First-principles data

fcc Au / vdW-DF3-opt2 / longitudinal sound speed cl 3.13 km/s / S-wave velocity VS 1.05 km/s / Debye characteristic temperature 136 K; vs measured: longitudinal speed of sound = 3240 m/s (293 K, hard-drawn), transverse speed of sound = 1200 m/s (293 K, hard drawn), Debye temperature = 170 K (fcc)
PdIn [Pm-3m, No. 221] / DFT (PBEsol) / longitudinal sound speed cl 4.14 km/s / S-wave velocity VS 1.80 km/s / Debye characteristic temperature 229 K
BaMn2P2 [I4/mmm, No. 139] / BEEF-vdW / longitudinal sound speed cl 4.44 km/s / S-wave velocity VS 2.69 km/s / Debye characteristic temperature 320 K; vs measured: Debye temperature = 348 K (ThCr2Si2-type tetragonal, single crystal, calorimetric, low-temperature heat capacity)
Heusler Pd2HfAl [Fm-3m, No. 225] / rVV10 / longitudinal sound speed cl 4.22 km/s / S-wave velocity VS 1.45 km/s / Debye characteristic temperature 190 K; vs measured: Debye temperature = 177 K (cubic Heusler, calorimetric, heat capacity)
rhombohedral Bi / vdW-DF3-opt2 / longitudinal sound speed cl 2.41 km/s / S-wave velocity VS 1.29 km/s / Debye characteristic temperature 125 K; vs measured: longitudinal speed of sound = 2200 m/s (polycrystal), transverse speed of sound = 1.1 km/s (polycrystal, 293 K), Debye temperature = 120 K (rhombohedral, calorimetric)
CaFe4Sb12 [Im-3, No. 204] / r2SCAN meta-GGA / longitudinal sound speed cl 4.46 km/s / S-wave velocity VS 2.72 km/s / Debye characteristic temperature 313 K
berthierite (FeSb2S4) [Pnma] / PBE+U / longitudinal sound speed cl 3.25 km/s / S-wave velocity VS 1.95 km/s / Debye characteristic temperature 218 K; vs measured: Debye temperature = 247 K (orthorhombic berthierite, ceramic, calorimetric, heat capacity below 6 K)
LaTi2Al20 [Fd-3m, No. 227] / DFT-LDA / longitudinal sound speed cl 7.36 km/s / S-wave velocity VS 4.46 km/s / Debye characteristic temperature 574 K
gupeiite (Fe3Si) / PBE+D3 / longitudinal sound speed cl 6.94 km/s / S-wave velocity VS 3.79 km/s / Debye characteristic temperature 563 K; vs measured: Debye temperature = 477 K
hcp Dy / AM05 / longitudinal sound speed cl 2.92 km/s / S-wave velocity VS 1.71 km/s / Debye characteristic temperature 181 K; vs measured: longitudinal speed of sound = 2960 m/s (hcp, 293 K), transverse speed of sound = 1720 m/s, Debye temperature = 186 K
Pd2Si [P-62m] / DFT (PBEsol) / longitudinal sound speed cl 5.40 km/s / S-wave velocity VS 2.45 km/s / Debye characteristic temperature 333 K; vs measured: Debye temperature = 337 K (calorimetric, low-temperature specific heat)
B1 KI / rev-vdW-DF2 / longitudinal sound speed cl 2.63 km/s / S-wave velocity VS 1.46 km/s / Debye characteristic temperature 130 K; vs measured: longitudinal speed of sound = 2.623 km/s, transverse speed of sound = 1.387 km/s (rock salt, single crystal, 298 K, Hill average of single-crystal constants, ultrasonic pulse), Debye temperature = 130.1 K (calorimetric, specific heat)
ZrSiS [P4/nmm, No. 129] / LAK / longitudinal sound speed cl 7.11 km/s / S-wave velocity VS 4.30 km/s / Debye characteristic temperature 539 K
rocksalt HfN [Fm-3m, No. 225] / r2SCAN+D4 / longitudinal sound speed cl 6.06 km/s / S-wave velocity VS 3.47 km/s / Debye characteristic temperature 503 K; vs measured: Debye temperature = 421 K (B1, calorimetric, computed per mole of metal atoms only, low-temperature specific heat)
AlB2-type MnB2 [P6/mmm, No. 191] / BEEF-vdW / longitudinal sound speed cl 9.06 km/s / S-wave velocity VS 5.53 km/s / Debye characteristic temperature 909 K; vs measured: Debye temperature = 630 K (calorimetric, low-temperature heat capacity)
hcp Cd / SCAN / longitudinal sound speed cl 3.14 km/s / S-wave velocity VS 1.69 km/s / Debye characteristic temperature 192 K; vs measured: longitudinal speed of sound = 2.78 km/s (plate (bulk) velocity), transverse speed of sound = 1.5 km/s (293 K, isotropic solid), Debye temperature = 210 K (calorimetric, limit T to 0 K)
Ni3Sn-type Sc3In / LAK / longitudinal sound speed cl 5.31 km/s / S-wave velocity VS 3.14 km/s / Debye characteristic temperature 358 K; vs measured: Debye temperature = 343 K (from elastic constants, sound velocity)
CaWO4 [I41/a, No. 88] / rVV10 / longitudinal sound speed cl 4.72 km/s / S-wave velocity VS 2.49 km/s / Debye characteristic temperature 348 K; vs measured: longitudinal speed of sound = 4.616 km/s (tetragonal, 293 K, Hill average of single-crystal elastic constants), transverse speed of sound = 2.465 km/s (tetragonal, 295 K, Hill average of measured adiabatic single-crystal elastic constants), Debye temperature = 349.5 K (tetragonal, 293 K, from elastic constants, Hill average of single-crystal elastic constants)
GdRh2Si2 [I4/mmm, No. 139] / vdW-DF3-opt2 / longitudinal sound speed cl 5.75 km/s / S-wave velocity VS 3.30 km/s / Debye characteristic temperature 428 K
LiYF4 [I41/a, No. 88] / r2SCAN+D4 / longitudinal sound speed cl 5.77 km/s / S-wave velocity VS 2.90 km/s / Debye characteristic temperature 421 K
C15 ZrV2 [Fd-3m] / DFT (PBE) / longitudinal sound speed cl 4.83 km/s / S-wave velocity VS 1.12 km/s / Debye characteristic temperature 149 K; vs measured: Debye temperature = 219 K (Laves phase, calorimetric)
spinel FeCr2S4 / DFT (PBE) / longitudinal sound speed cl 5.87 km/s / S-wave velocity VS 3.19 km/s / Debye characteristic temperature 409 K; vs measured: Debye temperature = 250 K (cubic spinel, Moessbauer Debye temperature, Moessbauer spectroscopy)
rhombohedral Sb [R-3m, No. 166] / r2SCAN meta-GGA / longitudinal sound speed cl 3.23 km/s / S-wave velocity VS 1.96 km/s / Debye characteristic temperature 192 K; vs measured: longitudinal speed of sound = 3.4 km/s, transverse speed of sound = 1800 m/s, or 1.8 km/s (295 K), Debye temperature = 200 K (calorimetric, heat capacity Debye fit)
Nb2AlC MAX phase [P63/mmc] / LAK / longitudinal sound speed cl 7.34 km/s / S-wave velocity VS 4.34 km/s / Debye characteristic temperature 581 K; vs measured: longitudinal speed of sound = 7.125 km/s (polycrystal, ultrasonic speeds of sound), transverse speed of sound = 4.31 km/s (by ultrasonic pulse echo, on a polycrystal), Debye temperature = 540 K (polycrystal, calorimetric, low-temperature heat capacity)